{"formula": "Sn2GeSi", "sg": "R3m", "case": "-3% uniaxial strain along [0001]", "xc": "DFT (LDA)", "volume [A^3/atom]": 26.8}
{"formula": "NiPdSi", "sg": "F-43m", "xc": "DFT-PBE", "volume [A^3/atom]": 14.6}
{"formula": "NbWS2Se2", "sg": "P3m1", "case": "(0001) plane strained biaxially by -3%", "xc": "GFN1-xTB (tight binding)", "volume [A^3/atom]": 16.7}
{"formula": "NaS", "sg": "Fm-3m", "case": "P = 6 GPa", "observed": "NaS (R-3m) at ambient pressure: volume 26.23 Å³/atom (diffraction)", "xc": "DFT (LDA)", "volume [A^3/atom]": 18.4}
{"formula": "Mn3Na2O4", "sg": "C2/c", "xc": "PBE+U", "volume [A^3/atom]": 13.8}
{"formula": "NbNaO2", "sg": "P63/mmc", "observed": "volume 11.01 Å³/atom (diffraction)", "xc": "DFT-PBEsol", "volume [A^3/atom]": 10.8}
{"formula": "SrSbSe2F", "sg": "P4/nmm", "case": "(001) plane strained biaxially by -1.2%", "xc": "revPBE+D3(BJ)", "volume [A^3/atom]": 23.3}
{"formula": "GaB3P4", "sg": "P-43m", "case": "chemically ordered, P-43m", "xc": "PET-OMat-S (machine-learned potential)", "volume [A^3/atom]": 13.8}
{"formula": "LaTaO4", "sg": "Cmc21", "observed": "volume 13.72 Å³/atom (diffraction)", "xc": "DFT-PBE", "volume [A^3/atom]": 14.1}
{"formula": "Cd2SSe", "sg": "P-4m2", "xc": "DFT-PBEsol", "volume [A^3/atom]": 26.3}
{"formula": "Nb3Zr2CN4", "sg": "Immm", "case": "(001) plane strained biaxially by -3%", "xc": "DFT-PBE", "volume [A^3/atom]": 11.1}
{"formula": "NbSi3C2Ge2", "sg": "Amm2", "case": "P = 10 GPa", "xc": "PET-OMAD-S (machine-learned potential)", "remark": "doubtful: it relaxed to a cell whose proportions differ from the given one's by over 8%", "volume [A^3/atom]": 14.4}
{"formula": "ScLu2YO6", "sg": "R3", "case": "(11-20) plane strained biaxially by +0.5%", "xc": "DFT (r2SCAN)", "volume [A^3/atom]": 14.4}
{"formula": "GaTlTe2", "sg": "I4/mcm", "case": "-4.5% [001] uniaxial strain", "observed": "unstrained GaTlTe2 (I4/mcm): volume 30.48 Å³/atom (diffraction)", "xc": "DFT-PBEsol", "volume [A^3/atom]": 29.0}
{"formula": "GeSi3", "sg": "P3m1", "case": "-2% biaxial strain in the (10-10) plane", "xc": "DFT-PBE", "volume [A^3/atom]": 20.6}
{"formula": "TiCoSi", "sg": "P-62m", "xc": "SevenNet-0 (machine-learned potential)", "volume [A^3/atom]": 13.0}
{"formula": "ordered MoS0.5Te1.5", "sg": "Imm2", "case": "(010) plane strained biaxially by +1%", "xc": "rev-vdW-DF2", "volume [A^3/atom]": 24.1}
{"formula": "AuAgCd2", "sg": "Fm-3m", "observed": "volume 18.35 Å³/atom (diffraction)", "xc": "DFT-PBEsol", "volume [A^3/atom]": 18.2}
{"formula": "VTaO5", "sg": "I4mm", "observed": "VTaO5 (Pnma): volume 16.19 Å³/atom (diffraction)", "xc": "DFT-PBE", "volume [A^3/atom]": 17.4}
{"formula": "MgCdZnO3", "sg": "Cm", "case": "+3% biaxial strain in the (001) plane", "xc": "DFT-PBE", "volume [A^3/atom]": 14.1}
{"formula": "ordered Mg0.5Zn0.5GeO3", "sg": "Cm", "xc": "rigid-ion Morse (force field)", "volume [A^3/atom]": 10.9}
{"formula": "zinc blende GaN", "observed": "GaN (P63mc): volume 11.52 Å³/atom (diffraction)", "xc": "DFT-PBE", "volume [A^3/atom]": 11.8}
{"formula": "LaIrGe", "sg": "I41md", "xc": "PET-OMat-S (machine-learned potential)", "volume [A^3/atom]": 23.1}
{"formula": "rock-salt ZnO", "sg": "Fm-3m", "case": "-2% biaxial strain in the (111) plane", "observed": "unstrained ZnO (P63mc): volume 11.90 Å³/atom (293 K, diffraction)", "xc": "DFT-PBE", "volume [A^3/atom]": 10.0}
{"formula": "wurtzite InSb", "case": "+1.2% [11-20] uniaxial strain", "observed": "unstrained InSb (F-43m): volume 33.85 Å³/atom (diffraction)", "xc": "PET-OMat-S (machine-learned potential)", "volume [A^3/atom]": 36.7}
{"formula": "MoW2Si6", "sg": "C222", "case": "(010) plane strained biaxially by -2.4%", "xc": "PET-OMat-S (machine-learned potential)", "volume [A^3/atom]": 13.1}
{"formula": "SnZrPb2O6", "sg": "Fm-3m", "xc": "DFT-PBEsol", "volume [A^3/atom]": 13.8}
{"formula": "Ag3Bi", "sg": "Pm-3m", "xc": "optB88-vdW", "volume [A^3/atom]": 21.2}
{"formula": "Ni2Ge", "sg": "P63/mmc", "xc": "revPBE", "volume [A^3/atom]": 12.1}
{"formula": "MgZnO2", "sg": "R-3m", "case": "-2% biaxial strain in the (0001) plane", "xc": "CHGNet 0.3.0 (machine-learned potential)", "volume [A^3/atom]": 9.6}
{"formula": "10H-ZnS", "observed": "volume 19.76 Å³/atom (10-layer polytype, diffraction)", "xc": "DFT (r2SCAN)", "volume [A^3/atom]": 19.6}
{"formula": "LiMgF3", "sg": "Pm-3m", "xc": "PET-MAD-S 1.6 (machine-learned potential)", "volume [A^3/atom]": 11.5}